Computed values

According to r²SCAN, Al1 Ba1 Br1 H4 (No. 160) has a net magnetic moment μ of 0.00 μB per atom.
At the r²SCAN level, vanadium disilicide (VSi2) (No. 70) shows a pressure derivative of the highest zone-centre vibrational frequency of 3.51 cm⁻¹ per GPa, a −∂ln ω/∂ln V of the highest-frequency phonon at Γ of 1.31, a pressure coefficient of the highest-frequency Raman mode of 3.51 cm⁻¹ per GPa, a minimum Grüneisen parameter of zone-center modes above 50 cm⁻¹ of 0.86, a B (hydrostatic compression) of 180 GPa and a maximum phonon frequency ω_max at the Gamma point (no NAC) of 482 cm-1.
According to a fit to the RPA's screening (on r2SCAN's bands), La4 O15 Sr1 Ti4 (No. 165) has a range-separation parameter μ of 1.43 Å⁻¹.
According to r2SCAN+rVV10, K2PbO2 (P-1) has a formation enthalpy of -1.44 eV per atom.
At the rev-vdW-DF2 level, gamma-germanium selenide shows a crystal density of 5.27 g/cm³ and a signed distance to the hull of all other phases (positive above) of 22 meV per atom. In the lab, GeSe (orthorhombic, Pnma) shows a density of 5.52 g/cm³.
According to r2SCAN, from the optical spectrum, Pd1 Se2 Te3 (No. 164) (wavelength: 633, thickness: 10) has a conduction-electron plasma energy of 2.26 eV.
According to r²SCAN, Hg1 O2 Sr1 (No. 166) has a volume per atom of 20.2 A^3/atom. As measured, Hg1 O2 Sr1 (P3221) has a volume of 20.14 Å³/atom (diffraction).
According to GW (G0W0@r2SCAN), I1 Mo1 S1 (No. 216) (start: r²SCAN) has a calculated band gap E_g of 1.66 eV.
At the r2SCAN+rVV10 level, Tl3In3TeS2 (P31m) shows a formation enthalpy of -0.39 eV per atom.
At the HSE06 level, Hg1 Pt1 S2 (No. 12) shows a volume per atom of 23.9 A^3/atom.
At the r²SCAN level, half-Heusler ZrCoSb (F-43m) shows a formation enthalpy of -0.77 eV per atom.
At the r2SCAN, of the electrons alone level, TlGe2SbSe6 (P1) shows a birefringence δ of 0.427 and an index of refraction (n) of 2.926.